First-principles data

At the DFT-LDA level, monoclinic Mg4CdNiO6 (P2/m) (remark: doubtful) shows a calculated bandgap of 0.83 eV.
Experimentally, KBe2BO3F2 (R32) has a volume of 11.78 Å³/atom (diffraction). According to GGA-PBEsol, rhombohedral KBe2BO3F2 (R32) has a V/N of 11.8 Å³ per atom.
According to PBE+D3(BJ), rhombohedral CuBiAsCl (R3m) (under 1 GPa) has a calculated bandgap of 0.58 eV.
According to GGA-PBE, a sheet of CrCl3 has a CBM depth below vacuum of 4.64 eV.
At the r²SCAN level, tetragonal SnCdO2 (I4mm) (remark: doubtful: it includes the strain energy of another functional's geometry) shows a total energy with respect to the Cm configuration with 100% unlike-atom pairs of 13.84 meV/atom.
In the lab, NbN (Fm-3m) shows a volume of 10.57 Å³/atom (diffraction). At the PET-OMAD-S (machine-learned potential) level, NbN (Fm-3m) shows a V/N of 10.5 Å³ per atom.
According to GGA-PBEsol, defect chalcopyrite CdGa2Se4 (biaxial ε∥ = -1%, (110) plane) has a harmonic mean of the directional hole effective masses of 0.270 m_0, an energy difference ΔE with respect to the unstrained lattice of 1.373 meV/atom and an average in-plane stress (tensile positive) of -0.761 GPa.
At the GGA-PBEsol level, TiIrPd2Si4 (Pm) (+2% biaxial strain in the (001) plane, other dimensions held) shows a mean nearest-neighbour (NN) spacing of 2.485 angstrom, a shortest Ti nearest-neighbour distance of 2.545 angstrom and a maximum first-shell bond length around titanium of 2.545 angstrom.
At the MACE-MPA-0 (machine-learned potential) level, CrMoN2 (P-3m1) (+1% biaxial strain in the (10-10) plane, other dimensions held) shows an energy difference ΔE with respect to the unstrained lattice of 5.471 meV/atom and an average in-plane stress (tensile positive) of 9.207 GPa.
At the SevenNet-l3i5+D3(BJ) (machine-learned potential) level, rhombohedral Ba2Hf7Se16 (R-3) shows a V/N of 25.5 Å³ per atom.
At the GGA-PBEsol level, tetragonal GaSc2N3 (I4/mmm) shows a calculated lowest direct bandgap of 0.456 eV.
In experiments on GaP (F-43m), the shear modulus is 55.3 GPa (isotropic average of measured elastic constants), the Young's modulus is 140 GPa, the C11 is 140.5 GPa (quoted from Yogurtcu et al. 1981), the C12 is 62.5 GPa (cubic, single crystal) and the C44 is 70 GPa. According to GGA-PBE, 3C-GaP has a VRH shear modulus G of 51.19 GPa, a Young's modulus (Voigt–Reuss–Hill average) of 125.6 GPa, an elastic stiffness constant C11 of 125.0 GPa, an elastic stiffness constant C12 of 52.33 GPa and an elastic stiffness constant C44 of 64.41 GPa.
At the r²SCAN level, trigonal TiNb2CN2 (P3m1) ([11-20] axis strained uniaxially by +1.2%) shows a V/N of 10.6 Å³ per atom.
At the GGA-PBE level, Nb3V2N5 (Amm2) (+2% biaxial strain in the (100) plane) shows a density of states within about 0.2 eV of the Fermi energy of 0.166 states/eV per atom.
At the PBE+D3(BJ) level, tetragonal BaCu2Se2 (I4/mmm) (remark: doubtful: it includes the strain energy of another functional's geometry) shows a ΔHf of -0.84 eV/atom.
According to r²SCAN, NiAs-type NiTe (P63/mmc) (+1% biaxial (0001) strain at constant perpendicular cell length) (remark: without LO-TO splitting) has a maximum zone-center phonon frequency (no LO-TO splitting) of 188 cm-1.